Simulation summary

Calculations on tetragonal BrCl5Cs2Mn in #107 (parallel magnetic moments) with HSE06 hybrid DFT yield a calculated E_gap of 1.86 eV.
Calculations on trigonal S4Se4TiZr3 in #156 with r²SCAN+rVV10 yield a calculated E_gap of 0.48 eV.
With AM05, we obtain for tetragonal Ge2Pt2U in #139 a total magnetic moment per atom of 0.00 μB per atom.
Calculations on alpha-C3Mg2 with PBEsol+D3 yield a calculated E_gap of 1.48 eV.
With MACE-MPA-0 (machine-learned potential), we obtain for Hf4AlC3 in P63/mmc (+1% biaxial strain in the (11-20) plane) a ΔE vs. the undeformed cell of 3.840 meV/atom and an average in-plane stress (tensile positive) of 4.159 GPa.
With r2SCAN meta-GGA, we obtain for tetragonal Ge7Si in #115 (at 1.5 gigapascals) a conduction-band effective mass of 0.12 m0.
Calculations on tetragonal Al4Ni3Rh in #123 with r2SCAN meta-GGA yield a C33 of 242.3 GPa, a C44 of 129.4 GPa and a polycrystalline Poisson's ratio ν (Hill average) of 0.317.
Calculations on orthorhombic CoNi5 in #38 with PET-OMat-S (machine-learned potential) (remark: without LO-TO splitting) yield a highest Γ-point phonon frequency of 292 cm-1.
Calculations on monoclinic Cs2RbS2Se2Ta in #3 with HSE06 hybrid DFT yield a calculated E_gap of 3.36 eV.
Calculations on NpCo2Si2 in I4/mmm with rMS-RPBEl (remark: not the ground state) yield a density of states within about 0.2 eV of the Fermi energy of 1.325 states/eV per atom, a spin polarization P close to the Fermi level of 68.12 % and a largest local spin magnetic moment μ_spin of 3.309 Bohr magnetons.
With HSE06 hybrid DFT, we obtain for monoclinic AuCuK2Se2 in #12 a calculated smallest direct gap of 2.348 eV.
With non-SCC DFTB (tight binding), we obtain for coesite (O2Si) in #15 (biaxially strained by +1% in the (100) plane) a volume per atom of 11.1 Å3/atom. In the lab, unstrained O2Si (C2/c) shows a volume of 11.39 Å³/atom (diffraction).
With PBEsol+U, we obtain for LuF3 in P63/m a C33 of 186.4 GPa, a C44 of 56.49 GPa, a polycrystalline Poisson's ratio ν (Hill average) of 0.283, a polycrystalline P-wave velocity of 4.229 km/s, a speed of sound (shear waves, polycrystal) of 2.328 km/s and a Debye temperature from elastic constants of 332.5 K.
With HSEsol, we obtain for triclinic S7SeTi10 in #1 (same cell size and shape as Pt10SeS7) a density of states within about 0.4 eV of the Fermi energy of 0.578 states/eV per atom.
With DFT (PBEsol), we obtain for hexagonal AlPdZn2 in #194 a calculated E_gap of 0.00 eV.
Calculations on rhombohedral BaNbO6ScSr in #146 with DFT (PBEsol) (remark: doubtful: two programs disagree under PBEsol) yield a conduction-band effective mass of 0.68 m0.
Calculations on FeBi2F8 in C2/m (+1% biaxial strain in the (001) plane) with HSE06 hybrid DFT yield a volume per atom of 15.1 Å3/atom.
Calculations on triclinic H16O4P2Si6 in #2 with rVV10 yield a calculated smallest direct gap of 3.468 eV.
With r2SCAN meta-GGA, we obtain for monoclinic Al5Ni3Pt2 in #10 (uniaxial strain ε = +2.4% along [001]) a unit-cell parameter a of 6.499 Å, a lattice parameter b of 2.946 Å, a c-axis lattice parameter of 6.727 Å, a crystal density of 9.046 g/cm³, an average nearest-neighbour interatomic distance of 2.518 Å and a d_min(Pt–first shell) of 2.581 Å.
With PET-OMat-S (machine-learned potential), we obtain for tetragonal CuPt5 in #123 a heat of formation of -0.05 eV/atom.
Calculations on orthorhombic GeO2 in #61 with MACE-MPA-0 (machine-learned potential) yield a volume per atom of 10.1 Å3/atom. Measurements on GeO2 (P42/mnm) find a volume of 9.23 Å³/atom (diffraction).
With r2SCAN meta-GGA, we obtain for cubic CoNbSi in #216 a volume per atom of 14.6 Å3/atom.
With DFT (PBEsol), we obtain for rhombohedral FeS6Ti3 in #148 a crystal density of 4.201 g/cm³, an average nearest-neighbour interatomic distance of 2.306 Å, a unit-cell parameter a of 5.715 Å, a c-axis lattice parameter of 16.43 Å and a mean distance d_avg of the 6 nearest atoms from the Fe site of 2.265 Å.
Calculations on trigonal HfN4Ru2V in #156 with r2SCAN meta-GGA yield a density of states within about 0.2 eV of the Fermi energy of 0.564 states/eV per atom.
With AM05, we obtain for orthorhombic BaO6SrZr2 in #44 (+2% axial strain along [100] at fixed cross-section) a conduction-band effective mass of 0.66 m0.
Calculations on rhombohedral BeHgSe4Zn2 in #160 (uniaxial strain ε = +1% along [0001]) with r2SCAN meta-GGA yield an orientationally averaged effective hole mass (harmonic average) of 0.310 m0, a ΔE vs. the undeformed cell of 0.764 meV/atom and a uniaxial stress (tension positive) of 1.097 GPa.
Calculations on hexagonal FeHf2N in #194 with HSE06 hybrid DFT (remark: doubtful) yield a volume per atom of 15.0 Å3/atom.
Calculations on monoclinic BaCaGeS4 in #11 with DFT (PBEsol) yield a heat of formation of -1.46 eV/atom.
Calculations on rhombohedral Ca2NiO6Pd in #146 with HSE06 hybrid DFT yield a heat of formation of -1.54 eV/atom.
Calculations on tetragonal Al4CuRu2 in #139 with r2SCAN meta-GGA yield a volume per atom of 14.1 Å3/atom.
Calculations on CrCo4 in I4/m with WC (remark: doubtful: the run may have ended in a false, metastable or unconverged electronic or spin state) yield a total magnetic moment per atom of 0.00 μB per atom.
Calculations on Ta2ZrS2Se4 in P3m1 with DFT-LDA yield a heat of formation of -1.06 eV/atom.